According to DFT (r2SCAN), As1 Na3 P1 Sb1 Sr3 (space group P$\bar{6}$) has a formation enthalpy of -1.0 eV atom⁻¹.
At the hybrid DFT (HSE06) level, Be substituting for Bi in Ba2BiTaO6 (space group R-3) (1 in 4) (remark: doubtful: the run may have ended in a false, metastable or unconverged electronic or spin state) shows a calculated largest energy gap near the Fermi level of 3.526 eV, a calculated occupied-unoccupied gap of 0.000 eV, a total spin magnetic moment of the cell of 0.250 μB and a largest local magnetic moment (spin contribution) of 0.018 μB. In the lab, Ba2BiTaO6 (R-3) shows a band gap of 3.2 eV (film, 40 nm, optical absorption).
According to DFT (PBEsol), Bi incorporated on the P sublattice in chalcopyrite zinc tin diphosphide (space group I$\bar{4}$2d) (with 12.5% bismuth) has a calculated occupied-unoccupied gap of 0.122 eV.
According to r²SCAN+SOC, the (110) surface plane of alpha-zirconium monosilicide (space group Pnma) (6.6 Å thick film) has an E$_{surf}$ of 1.9 J/m^2.
At the hybrid DFT (HSE06) level, the (100) surface plane of Fe1 Ge1 Mn1 (space group Pnma) (12.8 Å thick film) shows a calculated E$_g$ of 0.0 eV.
According to DFT (r2SCAN), the (110) surface plane of Mg3 Ru1 Sc4 (space group P4/mmm) (6.8 Å thick film) has a mean nearest-neighbor separation of 2.949 Å, a film thickness measured between the outermost atomic centers of 4.677 Å and a smallest interatomic separation of 2.606 Å.
At the r²SCAN+D3(BJ) level, the (110) surface of Nb3Ag2 (space group I4/mmm) (4.7 Å film) shows a near-Fermi-level density of states (DOS, window half-width ≈ 0.2 eV) of 0.805 states/eV per atom.
According to DFT (r2SCAN), the (100) surface plane of Se1 Ti3 (space group I$\bar{4}$) (10.1 Å thick film) has a near-Fermi-level density of states (DOS, window half-width ≈ 0.2 eV) of 1.031 states/eV per atom.
According to hybrid DFT (HSE06), a (10$\bar{1}$1)-oriented film of Co5 Te6 (approximately 11 Å thick) has a calculated E$_g$ of 0.0 eV.
According to DFT (r2SCAN), Ir substituting for Si in Ti5Si3 (space group P63/mcm) (1 in 12) has an a-axis lattice constant of 7.457 Å, a unit-cell edge length c of 5.125 Å, a mean distance between the dopant and its 11 nearest neighbours of 2.707 Å and a relative variation of the volume per atom of 0.555 %.
At the PET-OMat-S+D3(BJ) (machine-learned potential) level, Ge5 Se12 Sn1 (space group C2) shows a bulk elastic modulus of 18 GPa.
According to DFT (r2SCAN), Ta incorporated on the Mg sublattice in dimagnesium tricarbide (Mg$_2$C$_3$) (space group Pnnm) (on 1 of 16 sublattice sites) has a total spin magnetic moment of the cell of 0.926 μB and a largest local magnetic moment (spin contribution) of 0.232 μB.
At the PET-OMat-S (machine-learned potential) level, Ta incorporated on the Nb sublattice in Mo4 Nb3 (space group R$\bar{3}$) (on 1 of 12 sublattice sites) shows a substitutional energy of -0.2 eV.
According to DFT (r2SCAN), Al1 Ga1 Sb2 (space group Pmn2$_1$) has a direction-averaged hole mass m$_h$ (harmonic mean) of 0.160 m_0.
At the hybrid DFT (HSE06) level, the (11-20) surface of HfTaCN (space group R-3m) (6.3 Å film) shows a calculated E$_g$ of 0.0 eV.
According to DFT (PBEsol), a neutral missing As atom in As1 Cu1 Na1 Rb1 (space group P2$_1$/m) (vs. pure elements, 32 atoms/cell) has a defect formation enthalpy ΔH$_f$ of 3.1 eV.
According to mBEEF, Hf3 Sb4 Ta1 (space group R3) has a cell volume per atom of 21 Å^3/atom.
At the hybrid DFT (HSE06) level, Al1 N6 Sc4 Y1 (space group P3m1) shows a cell volume per atom of 11 Å^3/atom.
According to MACE-MPA-0 (machine-learned potential), a neutral Ag-on-Zn antisite defect (site 1 of 2) in Ag12 Ga1 Zn3 (space group P4/mmm) (vs. pure elements, 32 atoms/cell) has a defect formation enthalpy ΔH$_f$ of 0.1 eV.
At the DFT (PBEsol) level, Mo incorporated on the Nb sublattice in Cr2 N6 Nb1 Ti3 (space group P3m1) (on 1 of 4 sublattice sites) shows a near-Fermi-level density of states (DOS, window half-width ≈ 0.4 eV) of 0.449 states/eV per atom, a spin polarization ratio near the Fermi energy of 6.81 %, a total spin magnetic moment of the cell of 16.43 μB and a largest local magnetic moment (spin contribution) of 1.968 μB.
At the PET-OMAD-S (machine-learned potential) level, a neutral Hg vacancy in Be2CdHgTe4 (space group I-4) (40-atom cell, from the pure elements) shows a defect formation enthalpy ΔH$_f$ of 1.4 eV.
According to hybrid DFT (HSE06), the (11-20) surface of Ba2Au6ZnGa (space group R-3m) (10.3 Å film) has a calculated E$_g$ of 0.0 eV.
According to DFT (PBEsol), Pt incorporated on the Ag sublattice in Ag1 C1 Ca2 Ir1 (space group P4/mmm) (on 1 of 6 sublattice sites) has a near-Fermi-level density of states (DOS, window half-width ≈ 0.4 eV) of 0.371 states/eV per atom.
According to MS1, Mo1 Ta7 (space group Cmmm) has a near-Fermi-level density of states (DOS, window half-width ≈ 0.4 eV) of 1.202 states/eV per atom.